Band gap: theory against experiment

CuBiW2O8 (P1): calculated: HSE06 2.30 eV; PBEsol 1.23 eV; LDA 0.91 eV; r2SCAN 1.21 eV; GW (G₀W₀@r2SCAN) 2.12 eV | experiment: 1.8 eV (powder, UV-visible absorption)
L21 Ni2NbSn: calculated: PBEsol 0.00 eV; LDA 0.00 eV; r2SCAN+rVV10 0.00 eV; PBEsol+SOC 0.00 eV; PBE 0.00 eV | experiment: 0 eV (a metal, no gap)
CeRhSi3 (I4mm): calculated: r2SCAN 0.00 eV | experiment: 0 eV (a metal, no gap)
VOCl (Pmmn): calculated: PBE0 3.83 eV; PBE 0.00 eV; PBEsol 0.00 eV; HSE06 3.03 eV; LDA 0.00 eV | experiment: 2.1 eV (optical gap, roughly, at an unstated temperature, by optical absorption, on thin flakes); 2.0 eV (orthorhombic layered oxyhalide (FeOCl type), optical absorption)
GdFeO3-type CsEuBr3: calculated: r2SCAN 1.41 eV; PBE 0.86 eV | experiment: 2.9 eV (optical gap, powder, diffuse reflectance)
fluorite-type AuGa2: calculated: LDA 0.00 eV; AM05+SOC 0.00 eV; LDA (VWN)+SOC 0.00 eV; PBEsol 0.00 eV; revTPSS 0.00 eV | experiment: 0 eV (CaF2 type, a metal, no gap)
Nb3Be2 (P4/mbm): calculated: r2SCAN 0.00 eV; PBE 0.00 eV | experiment: 0 eV (tetragonal, a metal, no gap)
SrGeOSe2 (P212121): calculated: HSE06 3.44 eV; LDA 2.25 eV; PBEsol 2.19 eV; r2SCAN 2.91 eV; HSE06+D3 3.42 eV | experiment: 3.16 eV (orthorhombic)